First-principles data

Q: What does MACE-MPA-0 (machine-learned potential) give for fluorite-type O2Si (Fm-3m)?
A: The ΔEf is -1.82 eV atom⁻¹.
In the lab, O2Si (P3221) shows a formation enthalpy of -910.6 kJ/mol (298.15 K, CODATA key value).

Q: What does LDA give for Al2PtRh (P4/mmm)?
A: The atomic volume is 13.5 Å³ per atom.

Q: What does GGA-PBE give for AuCu3-type ScIn3 (Pm-3m) (remark: doubtful)?
A: The mean carrier speed at the Fermi energy is 6.140 10⁵ m/s.

Q: What does PET-MAD-S 1.6 (machine-learned potential) give for rutile-type H2Mg (under +2.25% shear between [001] and [100])?
A: The ΔE vs. the undeformed cell is 0.648 meV/atom and the shearing stress is 0.910 GPa.